Calculated properties

delta-hafnium(III) nitride, +2.4% [111] uniaxial strain by PBEsol -> average volume per atom 11.4 Å^3/atom; vs measured: unstrained HfN (Fm-3m): volume = 11.53 Å³/atom (diffraction)
cubic NbN (niobium(III) nitride) [Pm-3m, cubic], using the NbO cell parameters by LDA -> lowest Γ-point phonon frequency excluding acoustic modes (imaginary reported as negative) 174.2 cm⁻¹
rhombohedral Mo2N (dimolybdenum nitride) [R-3m, rhombohedral] by TPSS -> average volume per atom 12.0 Å^3/atom; vs measured: Mo2N (I41/amd): volume = 11.76 Å³/atom (diffraction)
tetragonal La2N [P4/mmm, tetragonal], using the La2O cell parameters by WC -> N(E) within ~0.2 eV of EF 0.715 states/eV per atom, average vF 5.007 10⁵ m/s
Ca2SrSn2O7 [I4/mmm] by AM05 -> theoretical minimum direct band gap 2.715 eV
trigonal LaInSiGe [P3m1, trigonal] by r2SCAN -> E_f -0.50 eV/atom
BeZnTeS [Pm] by r2SCAN+SOC -> directional harmonic mean hole mass ⟨1/mh*⟩⁻¹ 0.334 mₑ, formation energy referenced to the Pmn21 phases of BeZnTe2 and BeZnS2 85.84 meV/atom
L12 Fe3Ge, -3% [111] uniaxial strain by r2SCAN -> average volume per atom 12.1 Å^3/atom; vs measured: unstrained Fe3Ge (P63/mmc): volume = 12.21 Å³/atom (diffraction)